Cr4Pb2O9F2 (C2/m); PBE+U; average volume per atom 12.2 A^3/atom
gallium aluminum antimonide (Ga5AlSb6) (P3m1), at 4.5 GPa; GGA-PBE; average volume per atom 27.7 A^3/atom
pyrochlore La2Zr2O7; GGA-PBE; average volume per atom 14.5 A^3/atom [observed: volume = 14.35 Å³/atom (diffraction)]
intermetallic AuScZn2 (Fm-3m); vdW-DF-cx; average volume per atom 15.9 A^3/atom
nickel germanide (NiGe) (P63/mmc); GGA-PBEsol; average volume per atom 13.6 A^3/atom [observed: NiGe (Pnma): volume = 13.40 Å³/atom (diffraction)]
SnSi2O6 (C2); rigid-ion Morse (force field); average volume per atom 14.8 A^3/atom
intermetallic RuCu9Al2 (P-3m1), at 10 GPa; GGA-PBEsol; average volume per atom 11.4 A^3/atom
epsilon-HfH2 (I4/mmm); SevenNet-l3i5 (machine-learned potential); average volume per atom 8.7 A^3/atom [observed: volume = 8.77 Å³/atom (diffraction)]
gold bismuth oxide (AuBiO2) (P3m1); GGA-PBEsol; average volume per atom 17.3 A^3/atom
ordered Si0.75Ge0.25O2 (Cmmm); MACE-MPA-0+D3(BJ) (machine-learned potential); average volume per atom 8.3 A^3/atom
tetragonal PbTiO3 (P4mm); SCAN; average volume per atom 13.1 A^3/atom [observed: volume = 12.63 Å³/atom (diffraction)]
half-Heusler TiNiSn (F-43m), +1.5% biaxial strain in the (001) plane; SevenNet-0+D3(BJ) (machine-learned potential); average volume per atom 17.1 A^3/atom [observed: unstrained TiNiSn (F-43m): volume = 17.47 Å³/atom (diffraction)]
W2MoSi6 (Fmmm); PET-OMAD-S (machine-learned potential); average volume per atom 13.3 A^3/atom
Hf2Ti2C3N (R-3m), +1% biaxial strain in the (0001) plane; PET-OMat-S (machine-learned potential); average volume per atom 11.4 A^3/atom
TiNb4C2N3 (R-3m); GGA-PBE; average volume per atom 10.8 A^3/atom
ordered In0.8Ga0.2Sb (Cm), -1.2% biaxial strain in the (001) plane; GGA-PBE; average volume per atom 34.7 A^3/atom
magnesium iodide (MgI2) (R-3m), +1.5% biaxial strain in the (0001) plane; PET-OMat-S+D3(BJ) (machine-learned potential); average volume per atom 34.3 A^3/atom [observed: unstrained MgI2 (P-3m1): volume = 34.18 Å³/atom (150 K, diffraction)]
MoCu (P4/mmm); PET-OMAD-S (machine-learned potential); average volume per atom 13.4 A^3/atom
Li3SbO4 (I4/mmm); GGA-PBEsol; average volume per atom 9.2 A^3/atom [observed: Li3SbO4 (P2/c): volume = 9.49 Å³/atom (293 K, diffraction)]
Mg7ZnO8 (P2/m); rigid-ion Morse (force field); average volume per atom 9.5 A^3/atom
calcium zinc selenide (Ca3ZnSe4) (Pm-3m); SevenNet-0 (machine-learned potential); average volume per atom 24.8 A^3/atom
intermetallic Pd2Na (P63/mmc), -1.2% biaxial strain in the (0001) plane; GGA-PBE; average volume per atom 18.0 A^3/atom
rocksalt TiN (Fm-3m); GGA-PBEsol; average volume per atom 9.3 A^3/atom [observed: volume = 9.51 Å³/atom (diffraction)]
B2 CoAl (Pm-3m), at 1.5 GPa; GGA-PBE; average volume per atom 11.5 A^3/atom